Simulation summary

GaMo2C MAX phase [P6_3/mmc, No. 194] / DFT (r2SCAN) / density of states within about 0.2 eV of the Fermi level: 0.531 states/eV per atom
Si2CO6 [C2, No. 5], [010] axis strained uniaxially by +2.4% / GW (G₀W₀@PBE) / theoretical band gap: 9.30 eV
AuCoFe2 [P4/mmm, No. 123], -4.5% biaxial strain in (110), no Poisson relaxation / DFT (PBE) / net moment: 1.74 μB/atom
platinum disulfide (PtS2), 2D form / DFT (PBEsol) / electron affinity: 4.59 eV
monoclinic sodium carbonate, -1.5% equibiaxial strain in (001) / DFT (PBEsol) / mean electron mass: 0.62 m_e
Cu3CsS2 [P-3m1, No. 164] / WC / mean electron mass: 0.47 m_e
WSSe, sheet, +1.5% biaxial strain in its plane / DFT (PBEsol) / energy relative to the unstrained cell: 6.454 meV/atom / mean in-plane stress, positive in tension: 2.385 N/m
Cd3ZnSe2Te2 [P3m1], -3% uniaxial strain along [0001] / HSE06@PBE / theoretical smallest direct gap: 0.821 eV
V3Ge [Pm-3n, No. 223], keeping the V3Sn lattice / DFT (PBE) / density of states within about 0.2 eV of the Fermi level: 1.540 states/eV per atom
Ga4InN3As2 [R3m, No. 160] / DFT (PBEsol) / density of states within about 0.2 eV of the Fermi level: 0.108 states/eV per atom
defect chalcopyrite cadmium gallium selenide, +1.5% equibiaxial strain in (001) / DFT (r2SCAN) / volume: 26.4 Å³/atom; vs experiment: unstrained CdGa2Se4 (I-4): volume = 25.28 Å³/atom (diffraction)
Ga2AlSb3 [P3m1, No. 156] / DFT (r2SCAN) / mean distance to the nearest neighbour: 2.661 Å / lattice constant a: 4.351 Å / lattice constant c: 10.65 Å / mean distance from the Sb site to its 4 nearest neighbours: 2.664 Å
Zr10AlCd6Sn [P-31m] / SevenNet-l3i5 (machine-learned potential) / lowest optical phonon at the zone centre (negative if imaginary): 13.60 cm⁻¹
Cd2MgSeTe2 [P3m1, No. 156], -2.4% [1-100] uniaxial strain, lateral dimensions fixed / BLYP / energy relative to the unstrained cell: 3.711 meV/atom / uniaxial stress, positive in tension: -1.377 GPa
Sn5ZnO6 [Cm, No. 8] / MACE-MPA-0 (machine-learned potential) / volume: 19.4 Å³/atom
Ba3Cd2Bi3 [P-4m2] / DFT (PBE) / theoretical band gap: 0.00 eV